Simulation summary

[PBE] cubic magnesium dihydride (Fm-3m): average volume per atom = 9.0 Å3/atom [experiment: MgH2 (P42/mnm): volume 10.27 Å³/atom (diffraction)]
[LDA] Sc2GaAlSe6 (R3): average volume per atom = 22.1 Å3/atom
[PBEsol] cubic intermetallic LiPtGa2 (Fm-3m): bulk modulus B0 = 119 GPa
[RPBE] Al2Ta (P6/mmm) (remark: without LO-TO splitting): highest optical phonon frequency at Γ = 370 cm^-1
[PET-OMAD-S (machine-learned potential)] CaPbTi2O6 (P4mm), +2.4% uniaxial strain along [110], other dimensions held: strain energy Es = 5.633 meV/atom, stress along the uniaxial loading direction (positive for tension) = 6.117 GPa
[MACE-MPA-0 (machine-learned potential)] orthorhombic intermetallic Ag5CuIn2 (Pmm2): bulk modulus B0 = 76 GPa
[LDA] y-YPS (remark: doubtful: it includes the strain energy of another functional's geometry): ΔEf = -3.63 eV/atom
[PBEsol] rhombohedral scandium indium oxide ScInO3 (R3c): second-order elastic constant C33 = 229.0 GPa, second-order elastic constant C44 = 71.20 GPa
[SCAN] orthorhombic ordered W0.75Mo0.25S2 (Imm2): calculated minimum direct band gap = 1.644 eV [experiment: W0.75Mo0.25S2 (alloy, P63/mmc): optical gap 1.9 eV (1 layer, reflectance contrast at room temperature)]
[SevenNet-l3i5 (machine-learned potential)] PbNi3SnS2 (R-3m), +1.2% biaxial strain in the (0001) plane: average volume per atom = 17.6 Å3/atom
[CHGNet 0.3.0 (machine-learned potential)] cubic calcium aluminum bismuth oxide Ca2AlBiO6 (Fm-3m), at 6 GPa: average volume per atom = 12.1 Å3/atom
[PBE] orthorhombic TaNiGe2Si2 (F222), at the lattice parameters of VNiGe2Si2: mean nearest-neighbour (NN) spacing = 2.633 Å, average distance from the Ta site to its 10 nearest neighbors = 2.650 Å
[HSEsol] monoclinic Cu3BrI2 (Cc): calculated band gap = 2.30 eV
[PET-OMat-S+D3(BJ) (machine-learned potential)] Ta2O5 (Cmmm): average volume per atom = 14.0 Å3/atom [experiment: Ta2O5 (Pmmm): volume 12.73 Å³/atom (diffraction)]
[PET-OMat-S (machine-learned potential)] monoclinic HfTiTaNbN4 (P2/m): ΔEf = -1.37 eV/atom
[r2SCAN] rutile WO2 (P42/mnm): average volume per atom = 11.0 Å3/atom [experiment: WO2 (P21/c): volume 11.09 Å³/atom (diffraction)]
[PBE] rock-salt barium monosulfide, biaxial ε∥ = +1.5%, (001) plane: lowest q = 0 optical phonon frequency ν_opt (minus sign if imaginary) = 118.5 cm^-1, average high-frequency dielectric constant = 4.705 [experiment: unstrained BaS (rock-salt, Fm-3m): electronic permittivity 4.5]
[HSE06] wurtzite indium monoarsenide (P63mc), biaxial ε∥ = +1%, (0001) plane: calculated minimum direct band gap = 0.197 eV [experiment: InAs (wurtzite, P63mc): band gap 0.44 eV (nanostructure, 300 K, polarized photocurrent spectroscopy)]
[PBE+U] orthorhombic sodium iron aluminum fluoride NaFeAlF6 (Imma): ΔEf = -3.22 eV/atom
[PBE] tetragonal bismuth oxyselenide (I4/mmm), uniaxial strain ε = +1.5% along [001]: unit cell dimension a = 3.914 Å, lattice parameter c = 12.58 Å, density = 9.116 g/cm³, mean nearest-neighbour (NN) spacing = 2.541 Å, shortest Bi nearest-neighbour distance = 2.343 Å, longest Bi bond length in the first coordination shell = 2.343 Å [experiment: unstrained Bi2O2Se (tetragonal layered, I4/mmm): a = 3.88, c = 12.16 Å]
[PBEsol] rhombohedral PtZn3SiS2 (R-3m): density = 6.832 g/cm³, mean nearest-neighbour (NN) spacing = 2.360 Å, unit cell dimension a = 5.880 Å, lattice parameter c = 11.77 Å, average distance from the Zn site to its 2 nearest neighbors = 2.368 Å
[PBEsol] rhombohedral PbSi3C4 (R3m), at the lattice parameters of GeSi3C4: mean nearest-neighbour (NN) spacing = 1.816 Å, average distance from the Pb site to its 4 nearest neighbors = 2.219 Å
[PBE] WMoS2Se2 (P-3m1): calculated band gap = 0.29 eV [experiment: WMoS2Se2 (alloy, P63/mmc): optical gap 1.74 eV (nanostructure, UV-Vis absorbance)]
[r2SCAN] B2 CoAl (Pm-3m): DOS near EF (about ±0.2 eV) = 0.362 states/eV per atom, ⟨vF⟩ = 3.232 10⁵ m/s